KCuPO4 (Pbca): theory against experiment

### Volume
| source | value | notes |
|---|---|---|
| r2SCAN+U | 14.62 Å³/atom | calculated |
| r2SCAN meta-GGA | 14.66 Å³/atom | calculated |
| expt. | 14.68 Å³/atom | diffraction |